First-principles data

With HSE06, we obtain for Hf2 Mg1 O5 (Cmcm) (under 5 GPa) a calculated smallest direct gap of 6.670 eV.

With PBE, we obtain for As1 Nb1 O6 Pb1 (P312) a density of 6.138 g/cm³, a mean distance to the nearest neighbour of 1.970 Å, a lattice constant a of 5.212 Å, a lattice constant c of 5.416 Å and a mean distance from the Nb site to its 6 nearest neighbours of 2.003 Å.

With r2SCAN+rVV10+SOC, we obtain for S2 Se3 Te3 Zr4 (P3m1) (remark: doubtful: it includes the strain energy of another functional's geometry) an energy of formation of -1.28 eV/atom.

Calculations on cubic double perovskite Ba₂BiTaO₆ (uniaxial strain ε = -0.75% along [001]) with PBEsol yield a hole mass (harmonic mean over directions) of 0.358 m_e.

When CsCl (Fm-3m) is measured, the volume is 43.24 Å³/atom (diffraction). With r2SCAN, we obtain for rock-salt CsCl (Fm-3m) a volume of 42.9 Å³/atom.

With MACE-MPA-0 (machine-learned potential), we obtain for C2 Co3 Mg2 Ni3 (Pmmm) (remark: without LO-TO splitting) a top optical phonon of 529 cm-1.

Calculations on As1 In1 Ni2 O6 (R3) (using the InSbNi₂O₆ cell parameters) with HSEsol yield a net moment of 0.00 μB/atom.

Calculations on N5 Nb1 Ti4 (R3̄m) with revPBE (remark: doubtful: it includes the strain energy of another functional's geometry) yield an energy of formation of -1.65 eV/atom.

With HSE06@PBE, we obtain for Ge1 O8 Si3 (C2/m) ((010) biaxial strain, ε = +1%) a calculated smallest direct gap of 5.931 eV.

Calculations on H1 La1 O1 (Fddd) (under 12 GPa) with HSE06 yield a calculated band gap of 3.02 eV.

With PBEsol+D3(BJ), we obtain for α-LiFeO2-type lithium indium oxide (ε_biax = +3% in the (001) plane, all other strains zero) (remark: doubtful) a hole mass (harmonic mean over directions) of 1.377 m_e.

Calculations on Cu1 H2 Na1 Se2 (C2) with PBEsol yield a mean distance from the Se site to its first shell of neighbours of 1.508 Å.

Calculations on rock-salt magnesium oxide with GLLB-SC yield a mean electron mass of 0.41 m_e.

With PET-MAD-S 1.6 (machine-learned potential), we obtain for As1 Ga1 In1 P1 (R3m) (remark: without LO-TO splitting) a top optical phonon of 319 cm-1.

Experimentally, KO4I (I41/a) has a volume of 17.49 Å³/atom (diffraction). Calculations on scheelite-type KO₄I with PW91 yield a volume of 18.0 Å³/atom.

With PET-OMAD-S (machine-learned potential), we obtain for Ge1 Si1 (Pmma) a volume of 21.2 Å³/atom.

Calculations on Al1 As2 Ga1 (P4̄m2) ((001) biaxial strain, ε = -1.5%) with PBEsol yield a strain normal to the (001) plane of 1.435 %.

With LDA, we obtain for Ga1 In2 N3 (P3̄m1) ((101̄0) biaxial strain, ε = +0.75%) an energy relative to the unstrained cell of 1.270 meV/atom and a mean in-plane stress, positive in tension of 2.612 GPa.

With PBEsol, we obtain for Ge6 Si1 Sn1 (R3m) a lattice constant a of 4.073 Å, a lattice constant c of 39.88 Å, a density of 5.066 g/cm³, a mean distance to the nearest neighbour of 2.456 Å, a shortest distance from Sn to its first shell of neighbours of 2.536 Å and a longest distance from Sn to its first shell of neighbours of 2.642 Å.

With HSEsol, we obtain for Bi1 Sb1 Te3 (P2/m) (uniaxial strain ε = +1% along [010]) a calculated smallest direct gap of 0.390 eV.

In experiments on CuCl2 (C2/m), the density is 3.386 g/cm³. With PBE, we obtain for CuCl2 (P21/c) a density of 3.522 g/cm³, a mean distance to the nearest neighbour of 2.288 Å, a lattice constant b of 5.544 Å, a lattice constant c of 6.258 Å, a β of the conventional cell of 117.2 ° and a mean distance from the Cl site to its 2 nearest neighbours of 2.301 Å.

Calculations on Mo1 Se12 W3 (P4/mmm) with PET-MAD-S 1.6 (machine-learned potential) (remark: without LO-TO splitting) yield a top optical phonon of 286 cm-1.

With PET-OMat-S (machine-learned potential), we obtain for ilmenite nickel titanate (R3̄) (ε_biax = +2.4% in the (0001) plane, all other strains zero) an energy relative to the unstrained cell of 16.44 meV/atom and a mean in-plane stress, positive in tension of 10.09 GPa.

With PBEsol, we obtain for C3 Hf2 N1 Zr2 (R3̄m) ((0001) biaxial strain, ε = +0.5%) a volume of 12.4 Å³/atom.